First-principles data

| Formula | Symmetry | System | Method | Remark | Result | measured |
|---|---|---|---|---|---|---|
| calcium arsenide | P63/mmc | - | HSE06 | - | calculated Eg (direct) 2.267 eV; optical transition energy (median) 4.769 eV | - |
| As2S2Se | R3m | on the lattice of Sb2S2Se | GW (G₀W₀@r2SCAN) | - | calculated Eg (direct) 0.964 eV | - |
| ZnHgCd4Te6 | P3m1 | - | HSE06 | doubtful: differences from other cells or methods may come from unequal k-meshes, smearings or other settings | calculated Eg (direct) 1.221 eV | - |
| Si3CO8 | C2 | - | r2SCAN+D3(BJ) | - | calculated Eg (direct) 6.882 eV | - |
| In2K3Br5 | I4/mmm | (100) in-plane biaxial strain of -3.6% | vdW-DF-cx | - | calculated Eg (direct) 1.619 eV | - |
| C16H12Se2 | P21 | - | r2SCANh | - | calculated Eg (direct) 3.215 eV | - |
| CdNa2STe | P3m1 | - | PBEsol+D3 | - | calculated Eg (direct) 1.508 eV | - |
| alpha-KrF2 | I4/mmm | at 1 GPa | DD-r2SCANH | - | calculated Eg (direct) 8.214 eV | - |
| beryllium oxide | P42/mnm | +3% equibiaxial strain in (100), other strain components zero | HSE06 | - | calculated Eg (direct) 8.604 eV; harmonic mean of the directional hole effective masses 1.244 mₑ; optical transition energy (median) 15.89 eV; strain-induced change in total energy 19.63 meV/atom; direction-averaged in-plane stress σip (positive for tension) 14.35 GPa | unstrained BeO (P63mc): band gap = 10.6 eV |
| silicon phosphide | P-3m1 | - | HSE06+D3(BJ) | - | calculated Eg (direct) 2.670 eV | SiP (Cmc21): band gap = 1.71 eV |
| TiZnBr6 | R-3 | - | PBEsol | - | calculated Eg (direct) 1.238 eV | - |
| Ag2ZnSnS4 | I-42m | at 6 GPa | HSE06 | - | calculated Eg (direct) 1.563 eV | - |
| SbPOCl8 | Pnma | - | N12-SX | - | calculated Eg (direct) 3.337 eV | - |
| Ga3InS4 | R3m | - | vdW-DF-C09 | - | calculated Eg (direct) 1.195 eV | - |
| CGa4F6O | R3m | pressure: 1 GPa | LDA | - | calculated Eg (direct) 2.855 eV | - |
| KRbH2S2O6 | P1 | uniaxial strain ε = -3% along [001] | PBEsol | - | calculated Eg (direct) 4.883 eV | - |
| RaAs2O6 | P-31m | uniaxial strain ∥ [1-100]: +2.4%, transverse dimensions constant | B1WC | - | calculated Eg (direct) 4.964 eV | - |
| TaBiCa2O6 | Amm2 | - | PBE0@PBE | - | calculated Eg (direct) 5.387 eV | - |
| NbTlF8 | Amm2 | - | GW (G₀W₀@r2SCAN) | - | calculated Eg (direct) 5.015 eV; optical transition energy (median) 12.22 eV | - |
| Zr2SrBaO6 | R3m | - | HSE06 | - | calculated Eg (direct) 4.875 eV | - |
| β-lead dioxide | - | - | HSE12s | doubtful: the gap is so narrow that the bands may be crossed or inverted | calculated Eg (direct) 0.439 eV | - |
| C18H4Br4N4S4 | P-1 | pressure: 2 GPa | HSEsol | - | calculated Eg (direct) 1.939 eV | - |
| Y4CaSrO8 | F-43m | (001) in-plane biaxial strain of -2.4% | HSE06 | - | calculated Eg (direct) 5.790 eV | - |
| Hg2GeTe4 | I-4 | (100) in-plane biaxial strain of -2% | GAM | doubtful: the gap is so narrow that the bands may be crossed or inverted | calculated Eg (direct) 0.120 eV | unstrained Hg2GeTe4 (I-4): band gap = 0.4 eV (polycrystal, Goldsmid-Sharp estimate from the measured Seebeck maximum) |